Simulation summary

Crystal	Symmetry	System	expt.	Method	Remark	Result
WTa2C3	C2/m, monoclinic	at 15 GPa	-	LDA	-	theoretical energy band gap 0.00 eV
CsCl-type MgPd	Pm-3m	-	-	r2SCAN	-	density of states within about 0.2 eV of the Fermi energy 0.413 states/eV per atom; intraband plasma frequency ωp (isotropic average) 7.719 eV; direction-averaged ρλ 8.161 10⁻¹⁶ Ω m²
TiPbBr6	R3, rhombohedral	-	-	PET-OMat-S+D3(BJ) (machine-learned potential)	without LO-TO splitting	ω_max(Γ) 232 1/cm
Zn5Mg3O8	Pm, monoclinic	under uniaxial strain of +2% in the [001] direction	-	r2SCAN	-	average volume per atom 11.9 Å³/atom
Pt9Mo	P-6m2, hexagonal	-	-	r2SCAN+SOC	-	density of states within about 0.2 eV of the Fermi energy 1.236 states/eV per atom
BiHg2Cl	R3m, rhombohedral	at 1.5 GPa	-	PBE	-	average volume per atom 35.1 Å³/atom
bcc Cu	-	-	Cu (Fm-3m): volume 11.58 Å³/atom (diffraction)	PBEsol	-	average volume per atom 11.5 Å³/atom
Ca2TiSiO6	Fm-3m	+4.5% biaxial strain in the (001) plane	-	r2SCAN+D3(BJ)	-	strain-induced change in total energy 48.61 meV per atom; ⟨σ∥⟩ (tension positive) 15.82 GPa